formula	symmetry	system	method	remark	result	measured
Mg2SeS	P-4m2	1 + 1 superlattice	DFT-LDA	-	average volume per atom 23.5 Å3/atom	-
Sr<sub>2</sub>CuO<sub>4</sub>	I4/mmm, no. 139	-	HISS	-	lowest optical phonon frequency at Γ (imaginary shown as negative) 128.3 1/cm	-
IrBiTe	Pca2<sub>1</sub>, no. 29	-	optB88-vdW	-	conduction-band effective mass 2.78 m_0	-
BaCrF<sub>6</sub>	R-3m, no. 166	under 4 GPa	r2SCAN meta-GGA	doubtful: the run may have ended in a false, metastable or unconverged electronic or spin state	N(E) within ~0.2 eV of E<sub>F</sub> 0.622 states/eV per atom	-
rock-salt yttrium monoantimonide	Fm-3m, no. 225	-	LAK	-	N(E) within ~0.4 eV of E<sub>F</sub> 0.103 states/eV per atom	-
sodium lutetium sulfide	R-3m, no. 166	under biaxial strain of +3% in the (0001) plane	r2SCAN meta-GGA	-	strain-induced change in total energy 15.61 meV per atom; avg. in-plane stress (+ = tension) 3.713 GPa	-
beta-tin germanium	I4<sub>1</sub>/amd, no. 141	-	HISS	-	computed bandgap 0.00 eV	-
PbBiO<sub>2</sub>F	P2<sub>1</sub>/m, no. 11	-	r2SCAN meta-GGA	-	average volume per atom 18.2 Å3/atom	-
dicopper tin trisulfide	Cmc2<sub>1</sub>, no. 36	-	HSE06 hybrid DFT	-	average volume per atom 20.4 Å3/atom	Cu2SnS3 (Cc): volume = 20.11 Å³/atom (diffraction)
CaAgSeCl	R-3m, no. 166	-	MACE-MPA-0+D3(BJ) (machine-learned potential)	-	VRH shear modulus G 16.61 GPa; polycrystalline Young's modulus (Hill) 43.45 GPa; elastic modulus C<sub>11</sub> 66.77 GPa; elastic modulus C<sub>12</sub> 34.73 GPa; elastic modulus C<sub>13</sub> 27.06 GPa; elastic modulus C<sub>33</sub> 42.14 GPa	-
MgCdZn2Se4	P3m1	-	DFT (PBEsol)	doubtful	one-third of the trace of the high-frequency dielectric tensor 6.742; average κ<sub>L</sub> at room temperature 5.815 W/m-K; κ<sub>L</sub> (⊥ c, 300 K) 6.562 W/m-K; c-axis component of the lattice thermal conductivity tensor at room temperature 4.320 W/m-K; directionally averaged lattice thermal conductivity at room temperature without isotope scattering 6.000 W/m-K; zero-frequency electronic refractive index (directional average) 2.596	-
PtNiGeSi	Pmn2<sub>1</sub>, no. 31	-	DFT (PBEsol)	-	average volume per atom 14.1 Å3/atom	-
Mo<sub>2</sub>RuCu	Cmmm, no. 65	keeping the Ta<sub>2</sub>RuCu lattice	LDA (VWN)+SOC	-	computed bandgap 0.00 eV	-
Cu2HgGeTe2SSe	Cm	-	DFT-LDA	doubtful: it includes the strain energy of another functional's geometry	ΔH<sub>mix</sub> relative to Cu<sub>2</sub>HgGeS<sub>3</sub>Se (Cm) and Cu<sub>2</sub>HgGeTe<sub>3</sub>Se (Cm) 26.16 meV per atom	-
Cu<sub>2</sub>ZnCl<sub>4</sub>	I-42m, no. 121	-	HSE06 hybrid DFT	-	formation enthalpy -0.92 eV per atom	-
HfZr<sub>3</sub>Pt<sub>8</sub>	Immm, no. 71	-	PET-OMAD-S (machine-learned potential)	-	incompressibility 193 GPa	-